Calculated properties

According to PBE+D3(BJ), a nanosheet of Bi$_{2}$Te$_{2}$Se (space group R$\bar{3}$m) (N = 2 layers) has a calculated bandgap of 0.5 eV. As measured, bulk Bi2Te2Se (tetradymite, rhombohedral, R-3m) has a band gap of 0.26 eV (powder, 300 K, diffuse reflectance FT-IR).
According to PBE, a neutral magnesium vacancy ($\mathrm{V_{Mg}}$) (site 2 of 2) in ordered Mg$_{0.6}$Zn$_{0.4}$O (space group R$\bar{3}$m) (40-atom supercell) (remark: doubtful: the moment doesn't fit the electron count, so bands are partly filled on this k-mesh) has a net μ$_{spin}$ per cell of 1.698 μ_B and a maximum site-projected spin moment of 0.144 μ_B.
At the LDA level, rutile HfO2 (space group P42/mnm) shows a calculated bandgap of 3.8 eV. Experiment gives HfO2 (monoclinic, P21/c) a band gap of 5.8 eV.
At the MACE-MPA-0 (machine-learned potential) level, Zr$_{2}$TiN$_{3}$ (zirconium titanium nitride) (space group P$\bar{3}$m1) shows a mean atomic volume of 11 Å³/atom.
At the PBE level, LiBaBi (space group P-62m) shows a unit-cell edge length a of 8.384 Å and a lattice constant c of 5.074 Å.
At the RPBE level, an ordered Ta$_{0.25}$Nb$_{0.75}$O$_{2}$(010) slab (space group Cmmm) (7.0 Å thin film) shows an average DOS within approximately ±0.2 eV of the Fermi level of 0.556 states/eV per atom.
At the PBEsol level, the (0001) surface of beta-Si3N4 (space group P63/m) (4.4 Å film) shows an ionization potential (IP) of 5.9 eV.
At the r2SCAN level, B substituting for C in SnSi2CGe2 (space group P3m1) (1 in 4) shows a unit-cell edge length a of 3.795 Å, a lattice constant c of 9.440 Å, an avg. dopant–NN distance of 1.967 Å and a relative change in mean atomic volume of 0.827 %.